Simulation summary

DFT (PBEsol) run on AgAlTe₂ [Pmn2₁], (100) plane strained biaxially by -0.8% (remark: without LO-TO splitting) finished: maximum zone-center phonon frequency (no LO-TO splitting) = 350 cm⁻¹
r2SCAN meta-GGA run on hexagonal MoP, [112̄0], [0001] shear strain component = +3.6% (remark: without LO-TO splitting) finished: maximum zone-center phonon frequency (no LO-TO splitting) = 436 cm⁻¹ [lab value: unstrained MoP (P-6m2): highest zone-centre phonon = 409 cm⁻¹ (single crystal, Raman at room temperature)]
DFT-LDA run on In2GaAlP3Bi [Cm] (remark: without LO-TO splitting) finished: maximum zone-center phonon frequency (no LO-TO splitting) = 385 cm⁻¹
MACE-MPA-0 (machine-learned potential) run on NiSn₄ [I4/mmm], (001) plane strained biaxially by +2.4% (remark: without LO-TO splitting) finished: maximum zone-center phonon frequency (no LO-TO splitting) = 157 cm⁻¹
DFT-LDA run on ordered CsNa₁.₅Li₀.₅As₀.₅P₀.₅ [Pm] (remark: without LO-TO splitting) finished: maximum zone-center phonon frequency (no LO-TO splitting) = 308 cm⁻¹
PET-OMAD-S (machine-learned potential) run on ZnAl₂SnAs₄ [I4̄2m] (remark: without LO-TO splitting) finished: maximum zone-center phonon frequency (no LO-TO splitting) = 351 cm⁻¹
MACE-MPA-0 (machine-learned potential) run on CaFeCoP2 [I-4m2], on the lattice of BaFeCoP2 (remark: without LO-TO splitting) finished: maximum zone-center phonon frequency (no LO-TO splitting) = 337 cm⁻¹
DFT (PBEsol) run on ordered HgSe₀.₅Te₀.₅ [R3m] (remark: without LO-TO splitting) finished: maximum zone-center phonon frequency (no LO-TO splitting) = 167 cm⁻¹
PET-OMat-S (machine-learned potential) run on CaLaNi₂As₂ [P3̄m1] (remark: without LO-TO splitting) finished: maximum zone-center phonon frequency (no LO-TO splitting) = 238 cm⁻¹
r2SCAN meta-GGA run on zinc-blende MgSe, (001) plane strained biaxially by +1.2% (remark: without LO-TO splitting) finished: maximum zone-center phonon frequency (no LO-TO splitting) = 273 cm⁻¹
r2SCAN meta-GGA run on NaFeO₆Br [P312] (remark: without LO-TO splitting) finished: maximum zone-center phonon frequency (no LO-TO splitting) = 732 cm⁻¹
r2SCAN meta-GGA run on Ba₄H₄At₃Br [I4mm] (remark: without LO-TO splitting) finished: maximum zone-center phonon frequency (no LO-TO splitting) = 877 cm⁻¹
r2SCAN meta-GGA run on InGa3Sb3As [Pmm2], +1.5% uniaxial strain along [100] (remark: without LO-TO splitting) finished: maximum zone-center phonon frequency (no LO-TO splitting) = 234 cm⁻¹
PET-OMAD-S (machine-learned potential) run on Sr₂MgAg [P4mm] (remark: without LO-TO splitting) finished: maximum zone-center phonon frequency (no LO-TO splitting) = 201 cm⁻¹
MACE-MPA-0+D3(BJ) (machine-learned potential) run on CsCuSe [Cmcm], uniaxial strain ε = +2.4% along [100] (remark: without LO-TO splitting) finished: maximum zone-center phonon frequency (no LO-TO splitting) = 325 cm⁻¹
DFT (PBEsol) run on Ta₂TiSi₂C₅ [P3m1] (remark: without LO-TO splitting) finished: maximum zone-center phonon frequency (no LO-TO splitting) = 760 cm⁻¹
r2SCAN meta-GGA run on CuF₃ [R3̄c], (101̄0) plane strained biaxially by -2.4% (remark: without LO-TO splitting) finished: maximum zone-center phonon frequency (no LO-TO splitting) = 601 cm⁻¹
HSE06 hybrid DFT run on LiZn₂GaS₄ [I4̄2m] (remark: without LO-TO splitting) finished: maximum zone-center phonon frequency (no LO-TO splitting) = 386 cm⁻¹
WC run on Rb₃LuCl₆ [R3̄] (remark: without LO-TO splitting) finished: maximum zone-center phonon frequency (no LO-TO splitting) = 272 cm⁻¹
r2SCAN meta-GGA run on Ca₄BiTe₂Cl [I4/mmm] (remark: without LO-TO splitting) finished: maximum zone-center phonon frequency (no LO-TO splitting) = 186 cm⁻¹
CHGNet 0.3.0 (machine-learned potential) run on ordered CdS₀.₅Se₀.₅ [I4₁/amd], under biaxial strain of +1.5% in the (001) plane, other dimensions fixed (remark: without LO-TO splitting) finished: maximum zone-center phonon frequency (no LO-TO splitting) = 142 cm⁻¹
AM05 run on CrRu₂Ga [Fm3̄m] (remark: without LO-TO splitting) finished: maximum zone-center phonon frequency (no LO-TO splitting) = 243 cm⁻¹
DFT (PBEsol) run on Ga₅AlN₅As [P3m1] (remark: without LO-TO splitting) finished: maximum zone-center phonon frequency (no LO-TO splitting) = 711 cm⁻¹
r2SCAN meta-GGA run on MgPb₂SnS₄ [P2/m], uniaxial strain ε = +2.4% along [100] (remark: without LO-TO splitting) finished: maximum zone-center phonon frequency (no LO-TO splitting) = 247 cm⁻¹